Computed values

Formula, Space group, System, Theory, Remark, Result, expt.
CoPd5Cl2, -, sheet, DFT-HSE06, doubtful: this k-mesh is coarse for a metal, work function Φ 5.87 eV, -
FeMnSSe, -, "2D sheet, uniaxial ΔL/L0 = +2.4% along the in-plane direction orthogonal to a shortest lattice vector", HSEsol, doubtful, maximum spin magnetic moment on a single atom 3.903 μ_B, -
I6NaRb2Sb, "P4/mmm, no. 123", -, DFT-PBEsol, -, average volume per atom 44.7 A^3/atom, -
calomel (ClHg), -, under biaxial strain of -1% in the (100) plane, r2SCAN+D3(BJ), -, cell parameter along the c axis 10.93 Å; crystal density 7.207 g/cm³; mean nearest-neighbour distance 2.448 Å; shortest bond length from Hg to its first coordination sphere 2.448 Å; longest Hg–X distance (X = first-shell neighbor) 2.565 Å; (100) out-of-plane strain 1.832 %, "unstrained ClHg (calomel, I4/mmm): a = 4.479, c = 10.905 Å; unstrained ClHg (calomel, tetragonal, I4/mmm): density = 7.15 g/cm³"
Hf2N5NbTi2, "Cm, no. 8", -, DFT-PBE, -, DOS near EF (about ±0.2 eV) 0.312 states/eV per atom, -
LiMg5O3F5, R3m, -, DFT-PBEsol, -, average volume per atom 11.1 A^3/atom, -
LiAgNb2O6, R3, -, MACE-MPA-0 (machine-learned potential), -, average volume per atom 12.8 A^3/atom, -
ScYO3, R3c, -2.25% uniaxial strain along [0001], PET-MAD-S 1.6 (machine-learned potential), -, strain energy per atom 3.229 meV/atom; uniaxial stress (tension positive) -3.620 GPa, -
Ca2MnO6V, "P4/mmm, no. 123", -, DFT-PBEsol, doubtful, maximum spin magnetic moment on a single atom 2.854 μ_B, -
SnGeSi5C5, Cm, +1% biaxial strain in the (001) plane, DFT-r2SCAN, -, longest Si–X distance (X = first-shell neighbor) 1.946 Å; (001) out-of-plane strain -0.469 %, -
orthorhombic CaH2, -, -, optB88-vdW, -, average volume per atom 11.6 A^3/atom, "volume = 12.25 Å³/atom (150 K, diffraction)"
Cu2Li2SeTe, "P4mm, no. 99", -, DFT-r2SCAN, -, average volume per atom 17.5 A^3/atom, -
N2NbTa, "P-3m1, no. 164", -, SevenNet-0 (machine-learned potential), -, Voigt–Reuss–Hill shear modulus 65.34 GPa; Hill Young's modulus EH 179.6 GPa; elastic stiffness coefficient c11 297.5 GPa; elastic stiffness coefficient c12 163.6 GPa; elastic stiffness coefficient c13 285.4 GPa; elastic stiffness coefficient c33 436.5 GPa, -
Ag, "R-3m, no. 166", -, rev-vdW-DF2, -, average volume per atom 17.5 A^3/atom, "Ag (Fm-3m): volume = 17.05 Å³/atom (293 K, diffraction)"
HfPtS4, "P3m1, no. 156", -, r2SCAN+D3(BJ), -, bulk elastic modulus 45 GPa, -
NbO5Ta, "P21/m, no. 11", under biaxial strain of +1.6% in the (001) plane, PET-MAD-S 1.6 (machine-learned potential), -, average volume per atom 14.1 A^3/atom, -
Cd3GeSSe2Te, -, 2D sheet, DFT-PBE, -, DOS near EF (about ±0.2 eV) 0.196 states/eV per atom, -
Br3Cl3Ti2, -, 2D sheet, DFT-PBE, -, net spin moment 0.25 Bohr magnetons per atom, -
GeO12Si2Sn3, "P2, no. 3", at 2.5 GPa, HSE06@PBE, -, theoretical VBM–CBM gap 3.71 eV, -
Co3NiSi8, Pmmm, -, DFT (LDA), -, average volume per atom 12.4 A^3/atom, -
MnHgSSe, P3m1, -, RPBE, -, net spin moment 1.25 Bohr magnetons per atom, -
AsGeI2K, "P-6m2, no. 187", at 1.5 GPa, DFT-r2SCAN, -, average volume per atom 34.0 A^3/atom, -
Cd3GeIn2O8, "Cm, no. 8", under biaxial strain of -0.5% in the (001) plane, DFT-PBEsol, -, longest O–X distance (X = first-shell neighbor) 2.251 Å; (001) out-of-plane strain 0.791 %, -
AuZn, "R-3m, no. 166", -, PBE+D4, -, theoretical VBM–CBM gap 0.00 eV, "AuZn (CsCl type, Pm-3m): band gap = 0 eV (a metal, no gap)"